Computed values

Calculations on a F_O center (site 3 of 3) in TiSi2O6 [C2, #5] (substituted fraction x = 1/24) with DFT-PBE (remark: doubtful) yield a highest spin magnetic moment among all atomic sites of 0.534 μ_B.
With PBE+D3(BJ), we obtain for LaBa2SbO6 [C2/m, #12] a lowest zone-center optical phonon frequency (negative if imaginary) of 49.99 cm^-1.
With DFT (r2SCAN), we obtain for MoTa [Cmmm, #65] an electronic density of states at the Fermi level N(E_F) of 0.701 states/eV per atom.
Calculations on the (100) CaCO surface [I4mm, #107] (3.6 Å thin film) with PBE+D3 (remark: doubtful: it includes the strain energy of another functional's geometry) yield a surface energy per unit area of 0.62 J m⁻².
Experimentally, MnGe (P213) has a saturation moment per atom of 1 μB (cubic B20 (FeSi type), ceramic, high-field magnetisation). Calculations on manganese monogermanide [P213, #198] with rSCAN yield a net magnetic moment μ of 1.09 μB/atom.
Calculations on ordered Sn0.5Ge0.5S0.5Te0.5 [R3m, #160] with DFT-PBEsol yield an a-axis lattice constant of 4.105 Å, a lattice constant c of 20.47 Å, a density ρ of 5.852 g cm⁻³, an average nearest-neighbor distance of 2.787 Å and a shortest nearest-neighbor distance of 2.743 Å.
Calculations on Pb3Ge8Si3 [Cm, #8] with PET-OMat-S (machine-learned potential) yield a Hill shear modulus of 27.52 GPa, a VRH Young's modulus of 69.33 GPa and a largest normal-mode wavenumber at the simulation cell's Brillouin-zone center of 424.2 cm^-1.
Calculations on a Va_Ti⁰ center in rock-salt titanium mononitride [Fm-3m, #225] (32-atom cell, N-rich growth conditions) with DFT-PBEsol (remark: doubtful) yield a defect formation energy of 0.02 eV.
Calculations on a Va_Al⁰ center (site 2 of 2) in Al3MgB8 [P6/mmm, #191] (periodic cell with 48 atoms) with SCAN yield a DOS near E_F (about ±0.4 eV) of 0.097 states/eV per atom.
Calculations on the (100) Ga3Ru surface [P42/mnm, #136] (16.0 Å thin film) with PET-OMat-S (machine-learned potential) yield a surface energy per unit area of 1.75 J m⁻².
With SevenNet-0 (machine-learned potential), we obtain for ordered Cs0.5K0.5HF2 [I422, #97] (remark: doubtful: the cell and its end members may not have kept one structure) an energy relative to the composition-weighted average of KHF2 and CsHF2 in their I4/mcm forms of 23.04 meV/atom.
With DFT (r2SCAN), we obtain for a La_Th center in Th3Y [Pm-3m, #221] (substituted fraction x = 1/24) a DOS near E_F (about ±0.4 eV) of 1.506 states/eV per atom.
Calculations on the (010) surface of CoNi2Al3 [Cmmm] (6.1 Å film) with DFT-PBE yield an average nearest-neighbor distance of 2.457 Å, a slab thickness d between the centres of the outermost atoms of 4.186 Å and a shortest nearest-neighbor distance of 2.418 Å.
Calculations on ordered ZrS1.5Se0.5 [P-3m1, #164] with PBE+D3(BJ) yield a calculated max. energy gap near E_F of 0.380 eV and a calculated energy separation between the highest filled and lowest empty states of 0.380 eV.
In experiments on Cu2SnS3 (Cc), the ionisation energy is 5.18 eV (powder, photoemission yield spectroscopy). Calculations on the (010) surface of Cu2SnS3 [Cc] (17.5 Å film) with PW91 yield a VBM depth below vacuum of 4.84 eV.
With PET-OMAD-S+D3(BJ) (machine-learned potential), we obtain for the (0001) rhodium sesquioxide surface [R-3c, #167] (6.9 Å thin film) a surface energy per unit area of 1.90 J m⁻².
Calculations on the (11-20) surface of InGaZnO4 [R3m] (8.3 Å film) with PET-OMAD-S (machine-learned potential) yield a surface energy per unit area of 1.13 J m⁻².
Calculations on a Cu_Zn center in ZnNi3 [Pm-3m, #221] (doped with 12.5% copper) with DFT-PBEsol yield an a-axis lattice constant of 3.517 Å, an average bond length at the dopant site (12 nearest neighbors) of 2.475 Å and a ΔV_atom/V_atom of -0.439 %.
Calculations on the (100) Ga3AsSb2 surface [Imm2, #44] (8.6 Å thin film) with DFT (r2SCAN) (remark: doubtful: it includes the strain energy of another functional's geometry) yield a surface energy per unit area of 0.57 J m⁻².
With DFT-PBEsol, we obtain for Na4K4AsPCl2 [Pm, #6] a volume per atom of 28.8 Å^3/atom.
With DFT-PBE, we obtain for a N_i⁰ center in Co3PdSi8 [Cmmm, #65] (periodic cell with 24 atoms) a DOS near E_F (about ±0.4 eV) of 0.240 states/eV per atom.
Calculations on a Mg_Zn⁰ center in ordered Cd0.25Mg0.25Zn0.5Se0.5Te0.5 [Cmm2, #35] (32-atom supercell, elemental reference states) with DFT-PBE yield a defect formation energy of -0.98 eV.
With r2SCAN+rVV10, we obtain for costibite (cobalt antimony sulfide) a DOS near E_F (about ±0.4 eV) of 0.150 states/eV per atom.
Calculations on the (010) ordered Hf0.5Ti0.5O2 surface [P21/m, #11] (5.8 Å thin film) with PET-MAD-S 1.6 (machine-learned potential) yield a surface energy per unit area of 0.51 J m⁻².